| compound | symmetry | system | functional | remark | net moment [μB per atom] | experimental value |
|---|---|---|---|---|---|---|
| Fe2NiGa inverse Heusler alloy | - | - | PBEsol+SOC | - | 1.21 | saturation moment per atom 1.222 μB (inverse Heusler, Hg2CuTi type, SQUID magnetometry) |
| Mn1 Ni2 Pt2 | C2/m | - | DFT (LDA) | - | 0.74 | - |
| F6 Ge1 Ni1 | R-3 | - | DFT-HSE06 | - | 0.25 | - |
| Cl3 Cu1 | C2/m | - | DFT (LDA) | not the ground state | 0.46 | - |
| In1 O2 V1 | R-3m | applied [0001]–[1-100] shear of +4.5% | optB88-vdW+U | - | 0.50 | - |
| Fe2InB2 | Cmmm | on the lattice of Fe2AlB2 | DFT (LDA) | - | 0.27 | - |
| ZrPtCoAl | F-43m | - | rev-vdW-DF2 | not the ground state | 0.34 | - |
| Co1 Ir5 | P4/mmm | - | vdW-DF-C09 | - | 0.23 | - |
| Fe4 Ta1 Ti1 | F-43m | - | GAM | doubtful | 1.30 | - |
| Cr2FeIr9 | P-3m1 | - | DFT-PBEsol | doubtful: two programs disagree under PBEsol | 0.38 | - |
| Bi2 Ca1 Mn2 | I4/mmm | at 0.5 GPa | DFT-PBEsol | - | 0.00 | - |
| Fe1 Ni10 Pt1 | C2/m | - | DFT-r2SCAN | - | 0.91 | - |
| Fe1 In1 Rh2 | P4/mmm | - | vdW-DF2 | - | 1.06 | - |
| Ag8 Cr1 | I4/mmm | - | optB88-vdW | - | 0.49 | - |
| ZrVS4 | P2/m | - | rVV10 | - | 0.17 | - |
| Cd3 Hg1 Mn2 Te6 | P3m1 | - | DFT-PBEsol | not the ground state | 0.83 | - |
| Ir5Co3 | P4/mmm | - | HISS | doubtful: the cell isn't fully relaxed | 0.93 | - |
| Br5 K2 Ni1 | I4mm | - | DFT-PBEsol | - | 0.12 | - |
| Cr1 O2 Sn1 | P63/mmc | +1.5% biaxial strain parallel to (11-20), zero out-of-plane strain | DFT (LDA) | - | 0.73 | - |
| CrFe2ZnN | P4/mmm | - | optB88-vdW | - | 0.93 | - |
| B2 Cr1 Mn1 | Amm2 | with the lattice vectors of WCrB2 | HISS | doubtful: the cells may be in different spin or electronic states, so their differences needn't come from the stated change | 0.78 | - |
| Co6 Sn3 Ti1 V2 | Immm | at 4 GPa | DFT-PBEsol | - | 0.64 | - |
| MnSb2 | Pnnm | - | DFT-r2SCAN | - | 0.68 | - |
| Co1 Pd3 | P4/mmm | +2% biaxial strain parallel to (001), zero out-of-plane strain | DFT-r2SCAN | - | 0.77 | unstrained Co1 Pd3 (phase not stated): saturation moment per atom 0.85 μB (extrapolated to 0 K and infinite field, magnetic induction) |
| Co1 Fe1 Ge4 | Cmmm | - | DFT-r2SCAN | - | 0.17 | - |
| Cr3 Sb8 W1 | P422 | biaxially strained by -3.6% in the (110) plane | DFT-HSE06 | - | 0.88 | - |
| Mn1 Ni5 | Cmmm | - | r²SCAN+rVV10 | - | 1.17 | - |
| Fe4 Ru1 Ta1 | F-43m | - | WC | - | 1.37 | - |
| Ca2 Co1 O2 Se2 Zn1 | P3m1 | - | DFT-PBEsol | not the ground state | 0.35 | - |
| Fe4 Pt5 | I4/mmm | - | r²SCAN+rVV10 | - | 1.65 | - |
| Al1 Cu3 Ni2 | P3m1 | with the lattice vectors of Ru3AlNi2 | PBEsol+SOC | - | 0.07 | - |
| VNiIrPt | Pmmm | - | WC | - | 0.08 | - |